Calculated properties

Compound  Space group  Case  Method  Remark  Result  experiment
SrPtCu4  P-6m2  -  PET-OMat-S (machine-learned potential)  -  formation energy from the elements -0.26 eV per atom  -
A-type Y2O3  P-3m1  -1% uniaxial strain along [11-20]  HSE  -  mean atomic volume 13.4 Å3/atom  unstrained Y2O3 (Ia-3): volume 15.07 Å³/atom (298 K, diffraction)
Mg4NiRhFe2Sb4  I222  -  GGA-PBEsol  -  average DOS within approximately ±0.4 eV of the Fermi level 0.610 states/eV per atom; spin polarization near the Fermi level -19.14 %; largest single-site spin moment (m_max) 2.065 μ_B  -
MnFeHfGe2  No. 119  -  GGA-PBEsol  -  lowest zone-center optical phonon frequency (negative if imaginary) 101.0 1/cm  -
Nb7Co  No. 200  -  MACE-MPA-0 (machine-learned potential)  -  lowest zone-center optical phonon frequency (negative if imaginary) 111.7 1/cm  -
CClN  No. 107  at p = 4 GPa  PET-OMAD-S+D3(BJ) (machine-learned potential)  without LO-TO splitting  highest Γ-point phonon frequency 2232 1/cm  CClN (Pmmn) at ambient pressure: highest zone-centre phonon 2210 cm⁻¹ (polycrystal, 78 K, Raman)
Ir4Ag3  No. 139  -  LDA  -  average DOS within approximately ±0.2 eV of the Fermi level 0.705 states/eV per atom  -
CI4  No. 121  ε = +1.6% along [110], all other strain components zero  r2SCAN+D4  -  theoretical bandgap energy 1.37 eV  -
Cd2SnZnO4  No. 10  at p = 16 GPa  WC  -  average DOS within approximately ±0.2 eV of the Fermi level 0.098 states/eV per atom  -
TaAs  No. 109  -2% [100] uniaxial strain  PET-OMat-S (machine-learned potential)  -  strain-induced change in total energy 3.900 meV/atom; axial stress under uniaxial loading (tensile positive) -3.615 GPa  -
cinnabar-type HgSe  -  +3.6% [11-20]/[1-100] shear strain  GW (G0W0@HSE06)  -  lowest photon energy hν with α ≥ 10 μm⁻¹ 2.898 eV; power reflection coefficient at 589 nm 29.99 %; index of refraction n for 589 nm light 3.415; optical constant k at λ = 589 nm 0.137; index of refraction n for 193 nm light 1.467; optical constant k at λ = 193 nm 2.140  unstrained HgSe (F-43m): refractive index 3.46 (at 589 nm)
La2TaNbN4O2  Pm  -  HSE  doubtful  m_h* (harmonic average over directions) 1.365 m_e  -